EAM (force field) predicts that NiCu9 [P-6m2, hexagonal] has a Voigt–Reuss–Hill shear modulus of 48.75 GPa, a VRH Young's modulus of 131.2 GPa, a C11 of 228.3 GPa, a C12 of 124.2 GPa, a C13 of 76.55 GPa and a C33 of 261.7 GPa.

r²SCAN+D3(BJ)-ATM predicts that a (110)-oriented surface of Sc3InN4 [P4/mmm, tetragonal] (film thickness 4.6 Å) has a conduction band minimum below the vacuum level of 2.45 eV.

PBEsol+D3 gives Li2BaMgAsPO8 [P3, trigonal] (remark: doubtful) a reciprocal of the direction-averaged inverse hole effective mass of 3.089 m0.

PET-MAD-S 1.6 (machine-learned potential) predicts that B2 IrAl [Pm-3m, cubic] has a heat of formation of -1.05 eV atom⁻¹. When IrAl (Pm-3m) is measured, the formation enthalpy is -185 kJ/mol (give or take 0.018, by direct synthesis calorimetry).

DFT-LDA gives a silicon atom occupying a carbon lattice site (Si(C)) in Hf3CN2 [P-3m1, trigonal] (sublattice concentration 1/4) an electronic DOS in a window of about ±0.4 eV centered on the Fermi energy of 0.278 states/eV per atom.

PET-MAD-S 1.6 (machine-learned potential) predicts that Co2NiSi6 [Immm] has an atomic volume of 12.6 Å3/atom.

HSE06@PBE predicts that a (100)-oriented surface of TaNbO5 [Pmn21, orthorhombic] (film thickness 9.6 Å) has a valence band maximum below the vacuum level of 7.36 eV.

DFT (PBEsol) gives a neutral sulfur vacancy (V(S)) (next to 6 W) in ZrWCS [P-6m2, hexagonal] (32-atom simulation cell, with respect to the elemental phases) a defect formation enthalpy ΔHf of 1.32 eV.

PW91 predicts that an oxygen atom occupying a fluorine lattice site (O(F)) in rutile MgF2 [P42/mnm, tetragonal] (-2.4% equibiaxial strain parallel to (001), O doping level 25%) has a computed largest gap near EF of 5.044 eV and a computed electronic gap between occupied and empty levels of 0.661 eV. When undoped MgF2 (P42/mnm) is measured, the band gap is 12.4 eV (reflectance).

PET-MAD-S 1.6 (machine-learned potential) predicts that NbWSe3S [Cm, monoclinic] (remark: doubtful: it includes the strain energy of another functional's geometry) has a heat of formation of -0.86 eV atom⁻¹.

PET-OMAD-S (machine-learned potential) predicts that TaNbN2 [Pmm2, orthorhombic] has an atomic volume of 10.7 Å3/atom.

SCAN gives a (001)-oriented surface of MgC2 [I4/mmm, tetragonal] (film thickness 14.1 Å) a conduction band minimum below the vacuum level of 4.46 eV.

DFT-LDA gives a (001)-oriented surface of B20 MnSi [P213, cubic] (film thickness 6.7 Å) a net magnetic moment μ of 0.80 Bohr magnetons per atom.

SCAN predicts that CrGe2Se2S [Immm, orthorhombic] has a net magnetic moment μ of 0.67 Bohr magnetons per atom.

DFT-LDA gives a (311)-oriented surface of Cu (film thickness 4.3 Å) (remark: doubtful: it includes the strain energy of another functional's geometry) an E_surf of 2.10 J m-2. In experiments on Cu (Fm-3m), the mean surface energy is 1.78 J/m².

DFT-LDA gives an isolated sheet of In2SeS [R3m, rhombohedral] (layer count 2) (remark: doubtful) a valence band maximum below the vacuum level of 6.22 eV.

PET-OMAD-S (machine-learned potential) gives a germanium atom occupying an aluminum lattice site (Ge(Al)) in KAlTe2 [I4/mcm, tetragonal] (-2% (001) epitaxial strain, dopant fraction 1/8) a substitution energy E_sub of 1.36 eV.

MS2 gives a neutral selenium vacancy (V(Se)) in CuInSSe [Pmm2, orthorhombic] (32-atom supercell) a computed largest gap near EF of 0.565 eV and a computed electronic gap between occupied and empty levels of 0.565 eV. In the lab, undoped CuInSSe (alloy, I-42d) shows a band gap of 1.2 eV.

vdW-DF-cx gives a cadmium atom occupying a zinc lattice site (Cd(Zn)) (site 2 of 5) in ZnS [Cm, monoclinic] (sublattice concentration 1/15) a computed largest gap near EF of 2.304 eV and a computed electronic gap between occupied and empty levels of 2.304 eV. Experimentally, undoped ZnS (phase not stated) has a band gap of 3.67 eV (bulk).

r2SCAN meta-GGA gives neutral interstitial boron (B(i)) in Ba2Pd7Hg3O14 [C2/m, monoclinic] (26-atom simulation cell, with respect to the elemental phases) a defect formation enthalpy ΔHf of -1.51 eV.

HSEsol predicts that Hf substituting for Th in ThPtSn [F-43m] (1 in 8) has a computed largest gap near EF of 1.017 eV and a computed electronic gap between occupied and empty levels of 1.017 eV.

DFT (PBE) gives B6N3As2P [P31m, trigonal] an atomic volume of 9.5 Å3/atom.

HSE06@PBE gives a (010)-oriented surface of GeSi3 [Pmn21, orthorhombic] (H-passivated thin film, t = 7.8 Å) a computed min. direct gap of 1.828 eV.

BLYP+D3(BJ) predicts that the (100) surface of Li2CaSiO4 [I-42m] (5.0 Å film) has a computed bandgap of 3.57 eV.